Simulation summary

Within PBEsol, the potassium lithium sulfide KLiS in P6_3/mmc, #194 is found to have an average volume per atom of 22.1 Å3/atom.
Within PET-OMAD-S (machine-learned potential), InAl3N2Sb2 in R3m, #160 is found to have an average volume per atom of 19.7 Å3/atom.
Within HSE06, Cu3RhAl4 in Cmmm (remark: doubtful: it includes the strain energy of another functional's geometry) is found to have an E_f of -0.52 eV/atom.
Within r2SCAN, La3Y2LuSb3As3 in Cm, #8 is found to have an average volume per atom of 29.4 Å3/atom.
Within PBEsol, Ta2W2MoN5 in P3m1 (+2.4% uniaxial strain along [0001], other dimensions held) is found to have a near-Fermi-level density of states (DOS, window half-width ≈ 0.2 eV) of 0.423 states/eV per atom, an elastic strain energy of 12.88 meV per atom and a uniaxial stress (tension positive) of 16.68 GPa.
Within GAM, Cs2KRbSeS in I212121 is found to have an average volume per atom of 46.1 Å3/atom.
Within r2SCAN, Cs2I5Cl in R-3m is found to have a low-frequency dielectric constant of 10.1.
Within HSE06+D3(BJ), Y2OS2 in Cmc21 is found to have a lowest zone-centre optic mode frequency (negative when imaginary) of 110.6 cm-1.
Within HSE06, KRbMg3GeP4 in P2, #3 (+2.4% strain along [001], no Poisson relaxation) is found to have a lowest zone-centre optic mode frequency (negative when imaginary) of 40.29 cm-1.
CO2 (carbon dioxide) in Pnma, #62 (at 2 GPa) was studied in HSE06+D3, where its average volume per atom equals 12.9 Å3/atom. When CO2 (Pa-3) at ambient pressure is measured, the volume is 14.82 Å³/atom (150 K, diffraction).
MgZr2Au3 intermetallic in P4/mmm, #123 was studied in r2SCAN, where its E_f equals -0.57 eV/atom.
Within r2SCAN+D3(BJ), the strontium bismuth oxide SrBi2O4 in C2/m, #12 ((100) in-plane biaxial strain of +0.75%) is found to have an average volume per atom of 18.1 Å3/atom.
Cs3ClI2 in P-3m1 was studied in PBEsol, where its elastic constant C13 equals 9.55 GPa, its elastic constant C33 equals 14.96 GPa, its elastic constant C44 equals 9.04 GPa, its polycrystalline Poisson's ratio ν (Hill average) equals 0.304, its isotropic aggregate VP equals 2.182 km s⁻¹ and its transverse sound velocity vt of the polycrystalline aggregate equals 1.158 km s⁻¹.
Within PET-OMat-S (machine-learned potential), BaAl2O4 (barium aluminum oxide) in C2, #5 (-2.4% uniaxial deformation along [001]) is found to have an average volume per atom of 15.3 Å3/atom. Experimentally, unstrained BaAl2O4 (P6322) has a volume of 14.88 Å³/atom (diffraction).
In2CF2 in P-3m1, #164 was studied in TM, where its E_f equals -0.94 eV/atom.
YZnAsS in R-3m was studied in rVV10, where its average volume per atom equals 22.7 Å3/atom.
Within r2SCAN, CdZn5STe4Se in Cm is found to have an average volume per atom of 26.9 Å3/atom.
BaLuO6I in P312, #149 ((0001) in-plane biaxial strain of +1%) was studied in r2SCAN, where its average volume per atom equals 16.7 Å3/atom.
Within LDA, ZrTe2S6 in C2/m, #12 ((001) in-plane biaxial strain of -3%) is found to have a calculated bandgap energy of 0.69 eV.
LaTi2Si2N in I4/mmm, #139 was studied in HSE06 (remark: without LO-TO splitting), where its ω_max(Γ) equals 993 cm-1.
IrOI2 in Immm, #71 was studied in vdW-DF3-opt2, where its near-Fermi-level density of states (DOS, window half-width ≈ 0.2 eV) equals 0.646 states/eV per atom and its ⟨vF⟩ equals 4.760 10⁵ m/s.
HgZnS2 in Pna21 (-1% biaxial strain in the (001) plane) was studied in Stillinger-Weber (force field), where its average volume per atom equals 22.1 Å3/atom.
Within GFN1-xTB (tight binding), GaP3 in R-3m is found to have an average volume per atom of 17.7 Å3/atom.
AgMgBi in F-43m (at 3 GPa) was studied in WC, where its near-Fermi-level density of states (DOS, window half-width ≈ 0.2 eV) equals 0.200 states/eV per atom and its ⟨vF⟩ equals 8.560 10⁵ m/s.